Computed values

Within r²SCAN, TiSF2 (P4/mmm) (in the unit cell of HfSF2) is found to have a shear modulus (Hill average) of 41.86 GPa, a Young's modulus (Hill average) of 95.76 GPa, an elastic constant C12 of -2.31 GPa, an elastic constant C13 of 4.94 GPa and an elastic constant C33 of 165.5 GPa.
Within r²SCAN, SnZrGe2Si2N8 (Pm) (+3% biaxial strain in (010), no Poisson relaxation) is found to have a calculated smallest direct gap of 1.740 eV.
Y3GaN4 (P3m1) (under 16 GPa pressure) was studied in GW (G₀W₀@PBE), where its calculated smallest direct gap equals 1.633 eV.
Within PBE, Co5Ge2Si3 (P4/mmm) is found to have a density of states within about 0.2 eV of the Fermi level of 0.506 states/eV per atom, a spin polarisation near the Fermi level of -24.98 % and a largest spin moment on one atom of 0.705 μB.
HfVNbN3 (Imm2) was studied in PET-MAD-S 1.6 (machine-learned potential), where its volume equals 10.5 Å³/atom.
ordered BaZr0.5Ti0.5O3 (P4mm) was studied in HSE06, where its calculated band gap equals 3.86 eV. Experiment gives BaZr0.5Ti0.5O3 (alloy, Pm-3m) a band gap of 3.3 eV (diffuse reflectance).
zincblende ZnSe (F-43m) was studied in PBEsol, where its volume equals 22.4 Å³/atom. Experimentally, ZnSe (F-43m) has a volume of 22.76 Å³/atom (diffraction).
LuCuF2Cl2 (P4mm) was studied in PET-MAD-S 1.6 (machine-learned potential) (remark: doubtful: it includes the strain energy of another functional's geometry), where its energy of formation equals -2.52 eV/atom.
Within AM05, HgGeMgO3 (Pmm2) (at 12 GPa) is found to have a volume of 11.5 Å³/atom.
CoFe (Cmmm) (under 6 GPa pressure) was studied in PBEsol, where its net moment equals 2.11 μB/atom. As measured, CoFe (Pm-3m) at ambient pressure has a saturation moment per atom of 2.5 μB (0 K).
Within PBEsol, NbSiC2 (P63mc) is found to have a volume of 12.2 Å³/atom.
Ba2CoS2Br2 (I4/mmm) (without spin polarization) was studied in WC, where its calculated band gap equals 0.00 eV.
Within SevenNet-l3i5 (machine-learned potential), Fe3AuZn2 (P-3m1) (remark: without LO-TO splitting) is found to have a top optical phonon of 209 cm-1.
Within EAM (force field), L10 PtPd (P4/mmm) (biaxial ε∥ = -0.75%, (001) plane) (remark: without LO-TO splitting) is found to have a top optical phonon of 195 cm-1.
ordered MoS0.25Se1.75 (P3m1) (biaxial ε∥ = -0.5%, (0001) plane) was studied in PBE, where its hole mass (harmonic mean over directions) equals 1.122 m_e.
MgLa2TiO6 (R-3) was studied in PBE (remark: without LO-TO splitting), where its top optical phonon equals 691 cm-1. In experiments on MgLa2TiO6 (P21/c), the highest zone-centre phonon is 722.2 cm⁻¹ (powder, Raman).
InGaPSb (P3m1) (-2.4% biaxial strain in the (0001) plane) was studied in MACE-MPA-0+D3(BJ) (machine-learned potential), where its lowest optical phonon at the zone centre (negative if imaginary) equals 50.49 cm⁻¹.
Within PBE, a nanosheet of Ge2PtS3Se3 (remark: doubtful) is found to have an ionization energy of 5.52 eV.
Within PBEsol, HfRe2 (P63/mmc) (+1.5% biaxial strain in (0001), no Poisson relaxation) is found to have a lowest optical phonon at the zone centre (negative if imaginary) of 67.94 cm⁻¹.
LiIrAl2 (Fm-3m) (in the unit cell of LiIrGa2) was studied in r²SCAN, where its density of states within about 0.2 eV of the Fermi level equals 0.374 states/eV per atom and its mean Fermi velocity equals 8.132 10⁵ m/s.
Zn2PCl (P3m1) (biaxial ε∥ = +2%, (0001) plane) was studied in HSE06, where its calculated smallest direct gap equals 0.499 eV.
Within revPBE, ordered W0.75Mo0.25S1.75Se0.25 (P3m1) is found to have a calculated smallest direct gap of 1.106 eV.
Within PBEsol, polar orthorhombic HfO2 (Pca21) ([100] axis strained by +2%, remaining dimensions unchanged) is found to have a mean distance to the nearest neighbour of 2.057 Å, a shortest distance from Hf to its first shell of neighbours of 2.030 Å and a longest distance from Hf to its first shell of neighbours of 2.271 Å.
Hg2AsF (R3m) (under 10 GPa pressure) was studied in PBEsol, where its lattice constant a equals 4.623 Å, its lattice constant c equals 10.54 Å, its density equals 12.64 g/cm³, its mean distance to the nearest neighbour equals 2.590 Å and its mean distance from the Hg site to its first shell of neighbours equals 2.835 Å.
Fe2PtPd3Ni2 (Amm2) was studied in PBE, where its calculated band gap equals 0.00 eV.
Within PBEsol, MgLaLuO4 (I4mm) (under 9 GPa pressure) is found to have a volume of 11.8 Å³/atom.
HfSnO4 (P21/m) (P21/m ordering, 60% unlike pairs) was studied in LDA, where its energy of formation equals -2.94 eV/atom.
PdTaNbSe6 (Cm) (+1.5% biaxial strain in (001), no Poisson relaxation) was studied in LDA, where its calculated band gap equals 0.00 eV.
HfCrCN (P3m1) was studied in MACE-MPA-0 (machine-learned potential), where its bulk modulus equals 215 GPa.
Within LDA, HfTi2VO8 (P2) (uniaxially strained by +1% along [010]) is found to have a volume of 11.5 Å³/atom.
Within PBE0@PBE, a nanosheet of AlBSb2 is found to have an ionization energy of 5.39 eV.
chalcopyrite ZnGeP2 (I-42d) was studied in PBE0@PBE, where its calculated smallest direct gap equals 2.675 eV. Measurements on it find a smallest direct gap of 2.37 eV (chalcopyrite, 298 K).